compound, space group, system, functional, remark, result, lab value
CdPb2Se3, P-3m1, -, mBEEF, doubtful: it includes the strain energy of another functional's geometry, ΔE_f -0.51 eV atom⁻¹, -
Mg3Y2Cu, P63/mmc, -, PBEsol, -, bulk elastic modulus 51 GPa, -
Al2Ga3Sr3, P2_1/m, "Sr(i)^{0}, 32-atom cell", r²SCAN, -, maximum host-atom displacement Δr_max 0.605 Å, -
ZrI2Cl, Amm2, "I(Cl)^{0}, 32-atom cell", r²SCAN+D3(BJ), -, calculated largest eigenvalue gap in the neighborhood of the Fermi level 0.717 eV; calculated HOMO-LUMO gap 0.257 eV, -
Ga6InN7, R3, -, LDA, -, calculated largest eigenvalue gap in the neighborhood of the Fermi level 1.416 eV; calculated HOMO-LUMO gap 1.416 eV, -
Ni5Co4, I4/mmm, "(100)-oriented surface, 3.7 Å film", HSE06, doubtful: it includes the strain energy of another functional's geometry, surface formation energy 1.87 J m-2, -
PdTi2N, R-3m, "(11-20)-oriented surface, 8.8 Å film", r²SCAN+D3(BJ), -, surface formation energy 2.60 J m-2, -
CoNi3Al3, Imm2, -, PBEsol, -, polycrystalline longitudinal sound velocity 6.286 km/s; transverse acoustic velocity v_T in polycrystalline form 3.152 km/s; Debye temperature from elastic constants 462.6 K, -
RhTa2Zr2, I4/mmm, "(101)-oriented surface, 9.7 Å film", PBEsol, -, surface formation energy 2.42 J m-2, -
IrMnCaGe2, I-4m2, "(100)-oriented surface, 8.0 Å film", r²SCAN+rVV10, -, work function 3.82 eV, -
HfZr2Co, Cmc21, -, SevenNet-l3i5 (machine-learned potential), -, arithmetic mean of the Voigt and Reuss shear moduli 20.81 GPa; modulus of elasticity (Hill average) 58.54 GPa; frequency of the highest optical mode at Γ in the computed cell 172.6 cm⁻¹; ΔH_mix relative to Zr3Co (Cmcm) and Hf3Co (Cmcm) -0.292 meV atom⁻¹; Hill-averaged Poisson ratio 0.407; polycrystalline longitudinal sound velocity 3.875 km/s, -
Pd2CeSi2, I4/mmm, -, N12, -, mean density of states in a window of roughly ±0.2 eV centred on E_F 1.462 states/eV per atom; near-E_F spin polarization 51.19 %; maximum local spin moment 0.644 μB, "ordered moment 0.62 μB (ThCr2Si2-type tetragonal, for Ce, neutron diffraction)"